Computed values

formula & symmetry & case & functional & remark & result & measured \\
\hline
cubic spinel CuRh$_{2}$O$_{4}$ & - & +1.5% uniaxial deformation along [110] & GGA-PBEsol & doubtful & electronic DOS in a window of about ±0.4 eV centered on the Fermi energy 0.640 states/eV per atom; degree of spin polarisation around E$_{F}$ -27.19 %; uniaxial stress (tension positive) 1.268 GPa & - \\
chalcopyrite magnesium silicon phosphide & - & - & SevenNet-l3i5 (machine-learned potential) & - & bulk modulus 69 GPa & - \\
YScN2 & I41/amd & - & LDA & - & mean atomic volume 12 Å³/atom & - \\
monoclinic nickel diphosphide & C2/c & (100)-plane biaxial strain: -1.6% & GGA-PBEsol & - & electron effective mass m* 0.11 m_e & - \\
Cs2Pb2Cl3Br3 & Pmm2 & - & HSE06@PBE & - & calculated E$_{gap}$ 2.4 eV & CsPbBr1.5Cl1.5 (alloy, Pnma): band gap 2.72 eV \\
Al2NP & R3m & -1.5% biaxial strain in the (0001) plane & MACE-MPA-0 (machine-learned potential) & - & mean atomic volume 15 Å³/atom & - \\
ZrTiSiN & R3m & - & WC & - & ΔE$_{f}$ -1.3 eV/atom & - \\
MoReSe4 & - & sheet, +2.25% uniaxial strain along a shortest lattice vector & GGA-PBE & - & electronic DOS in a window of about ±0.2 eV centered on the Fermi energy 0.567 states/eV per atom; energy difference ΔE with respect to the unstrained lattice 3.653 meV per atom; uniaxial stress as force per unit width (positive for tension) 1.542 N/m & - \\